Calculated properties

| formula | space group | theory | incompressibility [GPa] | measured |
|---|---|---|---|---|
| hexagonal intermetallic Ba2SrAg6 | P6/mmm | DFT-PBEsol | 40 | - |
| monoclinic Sc2Ga4AlInO12 | C2 | MACE-MPA-0 (machine-learned potential) | 149 | - |
| tetragonal intermetallic Ir2MgAl | P4/mmm | DFT-PBEsol | 206 | - |
| orthorhombic intermetallic Ta3Ir5 | Pbam | SevenNet-0 (machine-learned potential) | 292 | - |
| trigonal intermetallic NiCu3Al6 | P3m1 | PET-OMat-S (machine-learned potential) | 112 | - |
| monoclinic In3Al2NP4 | Cm | MACE-MPA-0+D3(BJ) (machine-learned potential) | 88 | - |
| monoclinic Cu2HfSe3 (copper hafnium selenide) | P21/m | MACE-MPA-0+D3(BJ) (machine-learned potential) | 36 | - |
| VIr3 | P63/mmc | DFT-PBEsol | 356 | - |
| Cs5AuAsP | R3m | PET-OMAD-S (machine-learned potential) | 18 | - |
| tetragonal intermetallic TaRh8 | I4/mmm | PET-OMat-S (machine-learned potential) | 241 | - |
| PdCuSn2 | P-3m1 | DFT-PBEsol | 106 | - |
| Cr3MnO8 | Cm | DFT-PBEsol | 189 | - |
| monoclinic Ga4Al4AsSb7 | Cm | DFT-PBEsol | 54 | - |
| Ru4IrNiAl4 | P4mm | DFT-PBEsol | 232 | - |
| Hg2MgCd5Te8 | Pm | PET-OMat-S (machine-learned potential) | 34 | - |
| BaSr3Se3Te | Immm | hybrid DFT (HSE06) | 39 | - |
| α-Mg2C3 | - | Hartree-Fock | 94 | Mg2C3 (C2/m): bulk modulus = 103 GPa (powder, X-ray diffraction in a diamond anvil cell) |
| tetragonal intermetallic K4Sr3CdBi4 | I-42m | DFT-PBEsol | 15 | - |
| InBiS2 | Cm | r2SCAN+rVV10 | 30 | - |
| trigonal Ba2SH2 | P-3m1 | PET-OMAD-S (machine-learned potential) | 36 | - |
| tetragonal Cs2HfCl5I | I4mm | PET-OMat-S+D3(BJ) (machine-learned potential) | 12 | - |
| tetragonal Sc2SnS4 (scandium tin sulfide) | P4/mmm | DFT-PBEsol | 79 | - |
| hexagonal Ta3Se4 (tantalum selenide) | P63/m | DFT-PBEsol | 90 | - |
| TaNb3Sn8 | P422 | PET-OMat-S (machine-learned potential) | 87 | - |